compound & space group & case & method & remark & volume [Å³/atom] & experimental value \\
\hline
NbTaAgLiO$_{6}$ & R3, no. 146 & - & HSE06 & - & 11.6 & - \\
half-Heusler SnPtTi & - & - & PBEsol & - & 19.5 & volume 19.48 Å³/atom (diffraction) \\
Li2Ga2SeTe3 & C2 & - & r2SCAN & - & 28.3 & - \\
Al$_{2}$BiLaO$_{6}$ & Imm2, no. 44 & [100] axis strained uniaxially by -1.5% & r2SCAN & - & 10.9 & - \\
WZrN$_{2}$ & P$\bar{6}$m2, no. 187 & - & r2SCAN+SOC & - & 12.8 & - \\
Al$_{4}$PBiSb$_{2}$ & P$\bar{4}$m2, no. 115 & - & r2SCAN-L & - & 27.4 & - \\
Ir$_{2}$ZrSc & Cmmm, no. 65 & - & optB88-vdW & - & 17.5 & - \\
ZnAgAl & P$\bar{6}$m2, no. 187 & - & PBEsol & - & 16.0 & - \\
Hg$_{2}$SnSiBi$_{4}$ & I$\bar{4}$, no. 82 & - & SevenNet-0 (machine-learned potential) & - & 38.0 & - \\
CaLaNiCu & Amm2 & -3% uniaxial strain along [001] & PBEsol & - & 22.0 & - \\
WMoNaCs$_{3}$O$_{8}$ & P3m1, no. 156 & - & vdW-DF3-opt1 & - & 19.7 & - \\
AuLiH$_{2}$ & R$\bar{3}$m, no. 166 & [0001] axis strained uniaxially by +3% & optB88-vdW & - & 10.9 & - \\
RhPt$_{3}$Ca$_{2}$ & R$\bar{3}$m, no. 166 & - & optB86b-vdW & - & 18.3 & - \\
ZnCdSeTe & R3m & - & PET-MAD-S 1.6 (machine-learned potential) & - & 28.7 & - \\
AgNb$_{5}$ & Cmmm, no. 65 & [100] axis strained uniaxially by +1.5% & r2SCAN & - & 17.9 & - \\
Ge2AlTaO6 & Pmm2 & - & r2SCAN & - & 11.8 & - \\
Al$_{5}$GaSb$_{5}$As & Cm, no. 8 & - & r2SCAN & - & 28.2 & - \\
MgZnHfTiN4 & P2/m & - & r2SCAN & - & 10.5 & - \\
IrCdRbI$_{4}$Cl$_{2}$ & C2, no. 5 & - & r2SCAN+D3(BJ)-ATM+SOC & - & 36.7 & - \\
Ca2InGaAs2 & P4mm & at 3 GPa & SevenNet-0 (machine-learned potential) & - & 25.1 & - \\
Sn$_{2}$Al$_{3}$CoY$_{3}$ & P$\bar{6}$2m, no. 189 & - & MS-B86bl & - & 21.4 & - \\
SbCoF$_{6}$ & R$\bar{3}$, no. 148 & - & PET-OMat-S (machine-learned potential) & - & 15.9 & - \\
TeAsF & P3m1, no. 156 & - & HSE06+D3 & - & 21.3 & - \\
MgTaIrZn & F-43m & - & r2SCAN & - & 15.5 & - \\
AgPN$_{2}$ & I$\bar{4}$2d, no. 122 & at 4 GPa & MS0 & - & 10.8 & - \\
AgBaI$_{5}$Br & P1, no. 1 & - & PET-OMAD-S (machine-learned potential) & - & 43.2 & - \\
Al$_{3}$Cu$_{2}$Ti & Pm, no. 6 & - & PBEsol & - & 14.1 & - \\
CdZnLa$_{2}$Cs$_{2}$Te$_{6}$ & Amm2, no. 38 & - & PET-OMat-S+D3(BJ) (machine-learned potential) & - & 38.2 & - \\
Zn$_{2}$YLaCa$_{2}$ & Pm, no. 6 & - & SevenNet-0 (machine-learned potential) & - & 29.3 & - \\
YbCs$_{2}$Cl$_{4}$ & I4/mmm, no. 139 & (001) biaxial strain, ε = -0.75% & PBEsol & doubtful & 33.3 & - \\
GaSc$_{3}$O & P6$_{3}$/mmc, no. 194 & - & SOGGA & - & 16.1 & - \\
BeK$_{2}$Rb$_{2}$As$_{2}$ & R$\bar{3}$m, no. 166 & - & TM & - & 35.5 & - \\